First-principles data

Formula; Symmetry; System; expt.; Theory; Remark; Calculated energy band gap [eV]
orthorhombic Ag₂CaGeS₄; I222; +1.5% strain applied along the [100] axis; -; evGW0@r²SCAN; -; 1.43
orthorhombic AlRuNb; Cmcm; -; -; AM05; -; 0.00
monoclinic VHfCa₂N₄; P2/m; cell parameters taken from Ca₂HfTaN₄; -; WC; doubtful: the cells may be in different spin or electronic states, so their differences needn't come from the stated change; 0.00
RbInPH; P63mc; -; -; M05-2X; -; 4.15
BaO2; C2/m; on the lattice of SrO2; -; HSE06; -; 3.54
rhombohedral In₅PAsSb₃; R3m; -; -; r2SCAN; -; 0.00
orthorhombic V₂CdO₆; Amm2; -; -; r²SCAN+D3(BJ)-ATM; -; 2.07
rhombohedral Al₂CO; R-3m; external pressure of 3 GPa; -; HSE06; -; 1.83
rhombohedral GaLaO₃; -; external pressure of 15 GPa; GaLaO3 (Pnma) at ambient pressure: band gap 4.4 eV; HSE06; -; 6.17
monoclinic Mg₆SSe₅; C2/m; -; -; HLE17; -; 2.64
stannite ZnCu₂SiTe₄; -; -; band gap 1.47 eV (stannite, 300 K, direct); B3LYP; -; 1.26
tetragonal AgLaSi; I4₁md; -; -; LDA; -; 0.00
monoclinic InRb₂SbTe₄; P2/m; cell parameters taken from Rb₂YSbTe₄; -; DSH; -; 1.04
orthorhombic MoYN₃; Ama2; (010) in-plane biaxial strain of -0.75%; -; MN15; -; 3.74
zinc-blende ZnS; F-43m; +4.5% shear strain between [110] and [001]; unstrained ZnS (β, F-43m): band gap 3.54 eV (300 K); HSE06; -; 3.24
tetragonal Au₂Ca₂SeTeF₂; P4mm; -; -; HISS; -; 1.33